Computed values

HSE06 hybrid DFT predicts that HgScAlSe2Te2 [C2] has a V/N of 31.5 Å3/atom.

HSE06+D3 gives rhombohedral GaInTeS [R3m] (Cm ordered phase, 100% dissimilar pairs) a V/N of 29.0 Å3/atom.

DFT (PBEsol) gives tetragonal Al5Cu3NiRh [P4mm] (biaxially strained by +2% in the (100) plane) a V/N of 12.8 Å3/atom.

HSE06 hybrid DFT predicts that orthorhombic Ga4Ti2Hf [Immm] (at 8 GPa) has a V/N of 15.5 Å3/atom.

Measurements on unstrained Pd3Nb (I4/mmm) find a volume of 15.01 Å³/atom (diffraction). DFT-LDA gives D022 Pd3Nb (biaxially strained by +1.2% in the (001) plane) a V/N of 14.7 Å3/atom.

DFT (PBEsol) predicts that tetragonal Zn2Ni4TiGe [P4/mmm] (P4/mmm ordered phase, 100% dissimilar pairs) has a V/N of 12.0 Å3/atom.

HSE06 hybrid DFT predicts that trigonal Pb3P2Se6 [P-3] (uniaxially strained by -2% along [1-100]) has a V/N of 28.7 Å3/atom.

Experiment gives AlAgS2 (P3m1) a volume of 18.14 Å³/atom (diffraction). DFT-LDA predicts that rhombohedral AlAgS2 [R3m] has a V/N of 17.5 Å3/atom.

r2SCAN meta-GGA predicts that hexagonal In2Pt3 [P6_3/mmc] (uniaxially strained by -1% along [1-100]) has a V/N of 18.9 Å3/atom.

DFT (PBEsol) predicts that rhombohedral BiLuMg2O6 [R3] has a V/N of 12.0 Å3/atom.

PET-MAD-S 1.6 (machine-learned potential) predicts that PbGeSi [P-3m1] has a V/N of 26.4 Å3/atom.

DFT (PBEsol) predicts that triclinic LiRbH2Br2Cl2 [P1] (remark: doubtful: it relaxed to a cell whose proportions differ from the given one's by over 8%) has a V/N of 24.8 Å3/atom.

DFT (PBEsol) gives tetragonal NiAu6Nb [P4/mmm] a V/N of 16.6 Å3/atom.

r2SCAN+rVV10 predicts that trigonal SiBi4Se7 [P-3m1] has a V/N of 27.5 Å3/atom.

When C34H20F4O2 (P-1) is measured, the volume is 10.09 Å³/atom (93 K, diffraction). r2SCAN+D3(BJ) predicts that triclinic C34H20F4O2 [P-1] has a V/N of 9.7 Å3/atom.

DFT (PBEsol) gives monoclinic Ni2Mn [P2_1/m] (uniaxially strained by +1.5% along [100]) a V/N of 10.8 Å3/atom.

Experimentally, unstrained NiSi2 (Fm-3m) has a volume of 13.17 Å³/atom (diffraction). WC predicts that NiSi2 [Fm-3m] (-0.75% biaxial strain in the (001) plane) has a V/N of 13.1 Å3/atom.

Measurements on CV2 (Pbcn) find a volume of 10.99 Å³/atom (diffraction). HSE06 hybrid DFT predicts that trigonal CV2 [P-3m1] has a V/N of 10.5 Å3/atom.

DFT (PBEsol) gives monoclinic Sb3Al2N3P2 [Cm] a V/N of 19.2 Å3/atom.

DFT (PBEsol) predicts that rhombohedral Bi2NiCoIn2 [R3m] has a V/N of 20.9 Å3/atom.

HSE06 hybrid DFT predicts that rhombohedral Ba2TlKBr6 [R3] has a V/N of 43.6 Å3/atom.

DFT (PBEsol) predicts that Ba2AcLaO4I2 [Pm] (Amm2 order with 71% unlike pairs) has a V/N of 25.9 Å3/atom.

As measured, ZnO (P63mc) has a volume of 11.90 Å³/atom (293 K, diffraction). DFT (PBEsol) gives rhombohedral ZnO [R3m] a V/N of 11.9 Å3/atom.

DFT (PBEsol) gives rhombohedral Ru3IrGe4 [R3] a V/N of 14.3 Å3/atom.

HSE06 hybrid DFT gives Na2PtS2 [Immm] a V/N of 20.0 Å3/atom.

SevenNet-l3i5 (machine-learned potential) gives Al2Sn2O7 [C2/c] a V/N of 13.4 Å3/atom.

In the lab, KTaO3 (Pm-3m) shows a volume of 12.69 Å³/atom (298 K, diffraction). DFT (PBEsol) gives KTaO3 [Pm-3m] a V/N of 12.7 Å3/atom.

HSE06+D3 predicts that rhombohedral CH6F6N3Sb [R-3m] has a V/N of 10.3 Å3/atom.

DFT (PBEsol) predicts that tetragonal SnCoLa5 [P4/mmm] has a V/N of 27.9 Å3/atom.

r2SCAN+rVV10 predicts that monoclinic VMoS3Se [Pm] has a V/N of 18.1 Å3/atom.

DFT (PBEsol) gives orthorhombic Au2SrGeS2Se2 [P2_12_12] (P21212 ordered phase, 54% dissimilar pairs) a V/N of 24.8 Å3/atom.

rVV10 predicts that VMnSe5 [P21/m] has a V/N of 21.8 Å3/atom.